{"formula": "Co₇Ti₄Ge₆", "sg": "Im3̄m, no. 229", "case": "+6.75% [110]/[001] shear strain", "xc": "MACE-MPA-0 (machine-learned potential)", "energy relative to the unstrained cell [meV/atom]": 18.94, "shear stress [GPa]": 6.746}
{"formula": "NbTaSi", "sg": "P3m1, no. 156", "xc": "PBE", "formation energy [eV per atom]": 0.0}
{"formula": "Co3Pt2", "sg": "C2/m", "case": "on the lattice of Co3Ni2", "xc": "PBEsol", "density of states within about 0.2 eV of the Fermi level [states/eV per atom]": 1.259, "spin polarisation near the Fermi level [%]": 0.17, "largest spin moment on one atom [μB]": 1.325}
{"formula": "CuIn4GaS8", "sg": "F-43m", "case": "-1% biaxial strain in the (111) plane", "xc": "PBE", "volume [Å³ per atom]": 22}
{"formula": "PdPtK₄F₁₂", "sg": "R3̄m, no. 166", "xc": "PET-MAD-S 1.6 (machine-learned potential)", "lowest optical phonon at the zone centre (negative if imaginary) [cm⁻¹]": 41.64}
{"formula": "NaK₃Se₂O₈", "sg": "P3̄m1, no. 164", "case": "fixed K₃NaS₂O₈ cell", "xc": "r2SCAN", "bulk modulus [GPa]": 54}
{"formula": "Cd₄P₆ICl", "sg": "C2, no. 5", "case": "biaxially strained by +1.6% in the (010) plane", "xc": "GLLB-SC", "hole mass (harmonic mean over directions) [m_e]": 0.592}
{"formula": "ZnCdSn₂O₄", "sg": "P4/mmm, no. 123", "xc": "PBEsol", "volume [Å³ per atom]": 14}
{"formula": "anti-Ruddlesden-Popper Ca₄Sb₂O", "sg": "I4/mmm, no. 139", "observed": "volume = 25.53 Å³/atom (diffraction)", "xc": "r²SCAN+rVV10", "volume [Å³ per atom]": 25}
{"formula": "NbTiO₄", "sg": "Cmmm, no. 65", "xc": "PBE", "remark": "doubtful: it includes the strain energy of another functional's geometry", "formation energy [eV per atom]": -2.8}
{"formula": "cubic TiSrO₃", "case": "biaxially strained by -0.75% in the (111) plane", "observed": "unstrained TiSrO3 (Pm-3m): band gap = 3.2 eV (powder, photoelectrochemical photocurrent spectrum)", "xc": "r2SCAN", "calculated band gap [eV]": 2.3}
{"formula": "rutile HfO2", "sg": "P42/mnm", "observed": "HfO2 (P21/c): volume = 11.53 Å³/atom (diffraction)", "xc": "PBE", "volume [Å³ per atom]": 13}
{"formula": "rutile NbO2", "sg": "P42/mnm", "case": "at 12 GPa", "observed": "NbO2 (I41/a) at ambient pressure: volume = 11.59 Å³/atom (diffraction)", "xc": "PET-OMat-S (machine-learned potential)", "volume [Å³ per atom]": 12}
{"formula": "TiMoS4", "sg": "P-6m2", "xc": "PBE+D3(BJ)", "remark": "doubtful", "density of states within about 0.2 eV of the Fermi level [states/eV per atom]": 0.200}
{"formula": "SnS₂", "sg": "Fd3̄m, no. 227", "xc": "PBE+D3(BJ)", "volume [Å³ per atom]": 23}
{"formula": "Al₂NP", "sg": "R3m, no. 160", "xc": "LDA", "elastic constant C44 [GPa]": 53.89}
{"formula": "Ga₄AsSb₃", "sg": "P4̄3m, no. 215", "xc": "PBEsol", "volume [Å³ per atom]": 27}
{"formula": "ZnCdTe2", "sg": "P-4m2", "xc": "PBEsol", "volume [Å³ per atom]": 32}
{"formula": "Ti₂SrCaO₆", "sg": "P4/mmm, no. 123", "xc": "PBEsol", "remark": "doubtful", "hole mass (harmonic mean over directions) [m_e]": 1.107}
{"formula": "TiZrO₄", "sg": "R3̄m, no. 166", "case": "at 6 gigapascals", "observed": "TiZrO4 (alloy, Pbcn) at ambient pressure: band gap = 3.65 eV (diffuse reflectance at room temperature)", "xc": "GLLB-SC", "calculated band gap [eV]": 3.5}
{"formula": "Mo₃ZrCr₄N₈", "sg": "Cm, no. 8", "xc": "r2SCAN", "density of states within about 0.4 eV of the Fermi level [states/eV per atom]": 0.515}
{"formula": "LaAl2Ge2", "sg": "P-3m1", "observed": "band gap = 0 eV (a metal, no gap)", "xc": "PBE", "calculated band gap [eV]": 0.0}
{"formula": "Cd₄S₃Se", "sg": "Pm, no. 6", "xc": "PBEsol", "volume [Å³ per atom]": 25}
{"formula": "trigonal Te", "sg": "P3121", "case": "+1.5% uniaxial strain along [11-20]", "xc": "PBE+D3(BJ)", "mean transverse strain [%]": -0.420}